hybrid DFT (HSE06) run on half-Heusler TiIrSb finished: calculated Eg^dir = 2.564 eV [experimental value: smallest direct gap 2.4 eV (powder, diffuse reflectance)]
PET-OMat-S (machine-learned potential) run on ZrPtGa (#194) (remark: without LO-TO splitting) finished: highest optical phonon frequency at Γ = 243 cm^-1
hybrid DFT (HSE06) run on Ti2CGe MAX phase, +1.5% biaxial strain in the (10-10) plane, other dimensions held finished: density of electronic states g(E) within roughly 0.2 eV on either side of the Fermi level = 0.302 states/eV per atom, energy difference ΔE with respect to the unstrained lattice = 7.796 meV atom⁻¹, direction-averaged in-plane stress σip (positive for tension) = 6.120 GPa
TPSS run on Ta4AlW5 (#123), +1% biaxial strain in the (001) plane finished: V/N = 16.6 A^3/atom
HISS run on Cs4RbCuO2Te (#123), +2.25% shear strain between [110] and [001] finished: calculated Eg^dir = 2.472 eV, energy difference ΔE with respect to the unstrained lattice = 0.324 meV atom⁻¹, stress in shear = 0.127 GPa
PET-OMAD-S (machine-learned potential) run on TaPt (Cmcm), +1.5% biaxial strain in the (010) plane finished: V/N = 16.5 A^3/atom
PET-MAD-S 1.6 (machine-learned potential) run on Ru2CuAl3 (#156) finished: lowest zone-center optical phonon frequency (negative if imaginary) = 74.64 cm^-1
DFT (PBEsol) run on Mg3MnSe2Te2 (#160) (remark: not the ground state) finished: bulk modulus B = 43 GPa
hybrid DFT (HSE06) run on PtPd (#59) finished: density of electronic states g(E) within roughly 0.2 eV on either side of the Fermi level = 1.281 states/eV per atom, avg. Fermi velocity vF = 3.394 10⁵ m/s
DFT (r2SCAN) run on CaZrGeO5 (#15) (remark: without LO-TO splitting) finished: highest optical phonon frequency at Γ = 857 cm^-1
PET-OMAD-S (machine-learned potential) run on Mg2La2Pd (I4/mmm) finished: V/N = 26.3 A^3/atom
DFT (r2SCAN) run on ordered Mg0.8Hg0.2S0.4Se0.6 (#160), +1.2% shear strain between [11-20] and [0001] finished: energy difference ΔE with respect to the unstrained lattice = 0.175 meV atom⁻¹, stress in shear = 0.185 GPa